PET-MAD-S 1.6 (machine-learned potential) predicts that ordered CdS0.25Se0.375Te0.375 [No. 6] has a Hill-averaged shear modulus GH of 13.71 GPa, an E_VRH of 37.35 GPa, a Hill-averaged Poisson ratio of 0.362, a polycrystalline longitudinal elastic wave velocity vl of 3.417 km/s, a polycrystalline transverse sound velocity of 1.587 km/s and a Debye temperature from elastic wave velocities of 170.9 K.
LAK gives W3GeSi5 [No. 42] ([001] axis strained uniaxially by -3%) (remark: doubtful) a DOS near EF (about ±0.2 eV) of 0.067 states/eV per atom.
r2SCAN+rVV10 gives Sb3As [No. 166] (-1.5% (0001) biaxial strain) a calculated energy gap of 0.00 eV.
HSE06 gives Ag2LiScCl6 [Fm-3m] a calculated Eg^dir of 3.165 eV.
PBEsol predicts that a 2D form of W2MoS5Se (εxx = +1%, other strain components zero, x ∥ shortest lattice vector) has an average nearest-neighbor distance of 2.409 Å, a z_max − z_min of the atomic positions of 3.275 Å, a smallest first-neighbour distance of sulfur of 2.393 Å and a longest center-to-vertex distance in the S coordination polyhedron of 2.407 Å.
r2SCAN+rVV10 gives cubic lanthanum titanium trioxide [No. 221] a DOS near EF (about ±0.2 eV) of 0.401 states/eV per atom.
r2SCAN predicts that ordered PbZr0.5Hf0.5O3 [No. 25] (+2% (001) biaxial strain) has an average electron effective mass of 0.33 m0.
rev-vdW-DF2 predicts that PbCdSe2 [No. 187] has a cell volume per atom of 34.9 Å3/atom.
r2SCAN gives Si2CGe [Pm] (-0.75% biaxial strain in the (001) plane) a calculated energy gap of 0.00 eV.
AM05 predicts that SiC (silicon carbide) [No. 51] has a calculated energy gap of 0.00 eV. Experiment gives SiC (2H, P63mc) a band gap of 3.3 eV (298 K, indirect, approximate).
PBEsol predicts that TaW2B6 [No. 191] has a DOS near EF (about ±0.2 eV) of 0.446 states/eV per atom.
r2SCAN predicts that SnIn2ZrO6 [R32] has a calculated energy gap of 1.57 eV.
PBEsol predicts that Pb2ZrTiO6 [I4/m] (+2% biaxial strain in the (110) plane) has a cell volume per atom of 13.3 Å3/atom.
PET-MAD-S 1.6 (machine-learned potential) predicts that K4SnS4 [No. 215] (-1.5% (001) biaxial strain) has a cell volume per atom of 29.7 Å3/atom.
PET-OMat-S (machine-learned potential) gives zinc-blende FeN [F-43m] (remark: without LO-TO splitting) a highest optical phonon frequency at Γ of 608 cm^-1.
PBEsol gives face-centered cubic cobalt a total magnetic moment per atom of 1.61 μB/atom. As measured, it has a saturation moment per atom of 1.7 μB (fcc, bulk phase value).
PBE0@PBE gives ordered Mg0.4Cd0.6Se0.2Te0.8 [No. 8] ([010] axis strained uniaxially by -1.5%) a calculated Eg^dir of 2.444 eV.
LDA gives MnCoSe [No. 216] (in the unit cell of MnCoTe) a lowest zone-centre optic mode frequency (negative when imaginary) of 141.1 cm^-1.
PET-OMAD-S (machine-learned potential) predicts that Pb3ZnSe4 [No. 156] has a formation enthalpy of -0.37 eV atom⁻¹.
PBE gives TaNbO5 [P21/m] (+2.25% shear strain between [100] and [010]) an average electron effective mass of 0.58 m0.
SevenNet-l3i5 (machine-learned potential) predicts that LuCoGa5 [P4/mmm] (-2% uniaxial strain along [001]) has an energy relative to the unstrained structure of 1.959 meV per atom and an axial stress under uniaxial loading (tensile positive) of -1.827 GPa.
PBEsol gives K4SnO4 (potassium orthostannate) [No. 2] (-1.5% biaxial (001) strain at constant perpendicular cell length) an energy relative to the unstrained structure of 2.989 meV per atom and a mean in-plane stress σ∥ (positive = tensile) of -1.426 GPa.
PET-MAD-S 1.6 (machine-learned potential) predicts that Al6P2As3Sb [No. 8] ([001] axis strained uniaxially by -0.8%) has a cell volume per atom of 23.0 Å3/atom.
PBE gives AgAl3 [P4/mmm] (-3% biaxial strain in the (001) plane, other dimensions held) a lowest zone-centre optic mode frequency (negative when imaginary) of 77.94 cm^-1.
PBEsol predicts that FePdNi6 [No. 123] (+4.5% biaxial (001) strain at constant perpendicular cell length) has a DOS near EF (about ±0.2 eV) of 1.250 states/eV per atom, an electron spin polarization in an energy window around EF of -71.46 %, a largest atomic spin magnetic moment of 2.888 μ_B, an energy relative to the unstrained structure of 57.15 meV per atom and a mean in-plane stress σ∥ (positive = tensile) of 16.70 GPa.
PET-MAD-S 1.6 (machine-learned potential) predicts that Pt3NiAl4 [No. 146] ([1-100] axis strained uniaxially by +1%) has a cell volume per atom of 14.0 Å3/atom.
PBE predicts that ordered Sn0.5Si0.5C [No. 156] has a directional harmonic mean hole mass ⟨1/mh*⟩⁻¹ of 0.459 m0.
PBEsol gives a sheet of CrPCl (+2% uniaxial strain in its plane, at right angles to a shortest lattice vector) an average nearest-neighbor distance of 2.335 Å, a z_max − z_min of the atomic positions of 2.552 Å, a smallest first-neighbour distance of phosphorus of 2.244 Å, a longest center-to-vertex distance in the P coordination polyhedron of 2.255 Å and a lateral strain ε_lat (in-plane) of -0.572 %.
PBEsol predicts that osbornite (titanium nitride) ([111] axis strained uniaxially by +0.5%) has a DOS near EF (about ±0.2 eV) of 0.402 states/eV per atom, an average Fermi velocity of 7.354 10⁵ m/s, an energy relative to the unstrained structure of 0.313 meV per atom and an axial stress under uniaxial loading (tensile positive) of 2.083 GPa.
PBEsol gives Tl3AsS3 [No. 160] (+2% biaxial (11-20) strain at constant perpendicular cell length) (remark: without LO-TO splitting) a highest optical phonon frequency at Γ of 342 cm^-1. Measurements on unstrained Tl3AsS3 (R3m) find a highest zone-centre phonon of 357 cm⁻¹ (powder, 77 K, infrared absorption).
LDA gives ordered WSe0.75Te1.25 [No. 156] (remark: doubtful: it includes the strain energy of another functional's geometry) a formation enthalpy of -0.21 eV atom⁻¹.
rev-vdW-DF2 predicts that B8N7As [No. 42] has a ρ of 2.696 g cm⁻³, an average nearest-neighbor distance of 1.497 Å, a cell parameter a of 5.267 Å, a length of lattice vector b of 13.30 Å, a lattice constant c of 9.122 Å and a mean distance d_avg of the 3 nearest atoms from the As site of 1.744 Å.